F1 La1 S1 (space group P4/nmm, no. 129); PET-MAD-S 1.6 (machine-learned potential); volume: 19 Å³/atom; vs experimental value: volume = 18.96 Å³/atom (diffraction)